{"compound": "AlGa3SiO8", "space_group": "Cm", "method": "r2SCAN meta-GGA", "mean electronic dielectric constant ε∞": 3.324, "polarization-averaged long-wavelength refractive index": 1.823}
{"compound": "Na2Li4AsSb", "space_group": "Pmm2", "method": "PET-MAD-S 1.6 (machine-learned potential)", "bulk modulus [GPa]": 20}
{"compound": "Rh5Sb3", "space_group": "Cmmm", "method": "rev-vdW-DF2", "theoretical energy gap [eV]": 0.00}
{"compound": "Zn3Al3SbAs2Se3", "space_group": "Cm", "method": "DFT (PBEsol)", "remark": "doubtful", "ε(0)": 11.6}
{"compound": "Mg3Ti2Ru", "space_group": "P4/mmm", "method": "DFT (PBEsol)", "lowest Γ-point phonon frequency excluding acoustic modes (imaginary reported as negative) [cm^-1]": 81.43}
{"compound": "ZrNb₂MoS₈", "space_group": "P3m1", "method": "optPBE-vdW", "density of electronic states g(E) within roughly 0.4 eV on either side of the Fermi level [states/eV per atom]": 0.460, "largest atomic spin magnetic moment [Bohr magnetons]": 0.000}
{"compound": "Sb₃Al₂PAs₄", "space_group": "R3m", "method": "HSE06 hybrid DFT", "theoretical energy gap [eV]": 0.00}
{"compound": "ScNbO₄", "space_group": "P2₁/c", "method": "SevenNet-0+D3(BJ) (machine-learned potential)", "cell volume per atom [Å^3/atom]": 12.1}
{"compound": "B₂PAs", "space_group": "I4̄2d", "method": "HSE06 hybrid DFT", "theoretical direct band gap [eV]": 2.091}
{"compound": "beta-PbO2", "space_group": "P42/mnm", "method": "r2SCAN meta-GGA", "cell volume per atom [Å^3/atom]": 14.1, "measured": "volume 13.88 Å³/atom (diffraction)"}
{"compound": "TiAu₄", "space_group": "I4/m", "system": "+1.5% [100] uniaxial strain, lateral dimensions fixed", "method": "r2SCAN meta-GGA", "mean nearest-neighbour distance [angstrom]": 2.815, "shortest Au–neighbor distance in the first coordination shell [angstrom]": 2.796, "longest center-to-vertex distance in the Au coordination polyhedron [angstrom]": 3.085}
{"compound": "Cs₃KAuCl₃", "space_group": "P4/mmm", "method": "DFT-LDA", "me* [m0]": 0.77}
{"compound": "CaSiPAs", "space_group": "I2₁2₁2₁", "method": "PET-OMAD-S (machine-learned potential)", "lowest Γ-point phonon frequency excluding acoustic modes (imaginary reported as negative) [cm^-1]": 65.82}
{"compound": "CaO₃", "space_group": "Aea2", "system": "ε_biax = +1% in the (001) plane", "method": "DFT (PBEsol)", "ε(0)": 9.8}
{"compound": "VRu₂Zn", "space_group": "P4/mmm", "method": "MACE-MPA-0 (machine-learned potential)", "remark": "without LO-TO splitting", "maximum zone-center phonon frequency (no LO-TO splitting) [cm^-1]": 251}
{"compound": "CdPtH₆", "space_group": "R3̄", "method": "r2SCAN meta-GGA", "cell volume per atom [Å^3/atom]": 9.4}
{"compound": "NaIn₂SbTe₂", "space_group": "I4̄m2", "method": "PET-OMAD-S (machine-learned potential)", "remark": "without LO-TO splitting", "maximum zone-center phonon frequency (no LO-TO splitting) [cm^-1]": 185}
{"compound": "MoRh6Ga", "space_group": "P4/mmm", "method": "PET-OMAD-S (machine-learned potential)", "remark": "without LO-TO splitting", "maximum zone-center phonon frequency (no LO-TO splitting) [cm^-1]": 247}
{"compound": "MgLaScCd", "space_group": "F-43m", "system": "+2% uniaxial strain along [100], other dimensions held", "method": "DFT-LDA", "density of electronic states g(E) within roughly 0.2 eV on either side of the Fermi level [states/eV per atom]": 1.193, "mean Fermi velocity ⟨vF⟩ [10⁵ m/s]": 2.588, "energy relative to the unstrained structure [meV atom⁻¹]": 3.081, "σ_uniaxial (tensile > 0) [GPa]": 1.813}
{"compound": "Lu2Ga", "space_group": "I4/mmm", "system": "on the lattice of Y2Ga", "method": "r2SCAN meta-GGA", "phonon resistivity ρph perpendicular to c at room temperature [uOhm cm]": 31.40, "phonon resistivity ρph parallel to c at room temperature [uOhm cm]": 91.39, "electron-phonon coupling constant λ": 0.416, "mean free path le of conduction electrons at room temperature [nm]": 4.873}
{"compound": "Ti₂SSe₂Te", "space_group": "P3m1", "method": "rVV10", "density of electronic states g(E) within roughly 0.2 eV on either side of the Fermi level [states/eV per atom]": 0.405, "G_Hill [GPa]": 20.88, "Young's modulus (Voigt–Reuss–Hill average) [GPa]": 52.61, "C11 [GPa]": 99.57, "C12 [GPa]": 26.96, "C13 [GPa]": 15.39}
{"compound": "IrTeBr", "space_group": "P3m1", "method": "PET-MAD-S 1.6+D3(BJ) (machine-learned potential)", "G_Hill [GPa]": 21.60, "Young's modulus (Voigt–Reuss–Hill average) [GPa]": 54.84, "C11 [GPa]": 105.4, "C12 [GPa]": 35.58, "C13 [GPa]": 16.82, "C33 [GPa]": 45.22}
{"compound": "BaCaAg₂AsP", "space_group": "C2/m", "method": "HSE06 hybrid DFT", "theoretical direct band gap [eV]": 0.635}
{"compound": "Hg₂SnPbP₄", "space_group": "I4̄", "method": "vdW-DF-C09", "remark": "without LO-TO splitting", "maximum zone-center phonon frequency (no LO-TO splitting) [cm^-1]": 331}
{"compound": "ScAgGa", "space_group": "P-6m2", "system": "+1.5% uniaxial strain along [1-100], other dimensions held", "method": "DFT-LDA", "remark": "without LO-TO splitting", "maximum zone-center phonon frequency (no LO-TO splitting) [cm^-1]": 216}
{"compound": "Sr₄CdHgAs₄", "space_group": "Cm", "system": "ε_biax = +1% in the (001) plane", "method": "vdW-DF2", "cell volume per atom [Å^3/atom]": 32.0}
{"compound": "half-Heusler HfPdSn", "system": "ε_biax = -2.4% in the (111) plane", "method": "PET-OMat-S (machine-learned potential)", "cell volume per atom [Å^3/atom]": 20.8, "measured": "unstrained HfPdSn (F-43m): volume 20.83 Å³/atom (diffraction)"}
{"compound": "CuHg₂InTeS₃", "space_group": "P1", "method": "r2SCAN meta-GGA", "ΔEf [eV/atom]": -0.39}
{"compound": "Pb₂Sb₂O₇", "space_group": "Imma", "method": "r2SCAN+rVV10", "me* [m0]": 0.74}
{"compound": "Cu₂TlGaSe₄", "space_group": "I4̄", "method": "PET-OMAD-S (machine-learned potential)", "S-wave velocity of the polycrystalline material [km/s]": 1.853, "Debye temperature from elastic constants [K]": 216.9}
{"compound": "LiLaSe₂", "space_group": "R3̄m", "method": "PBEsol+D3", "me* [m0]": 0.42}
{"compound": "Cd₂MnS₃", "space_group": "P6₃mc", "method": "r2SCAN meta-GGA", "remark": "not the ground state", "magnetic moment per atom [Bohr magnetons per atom]": 0.83}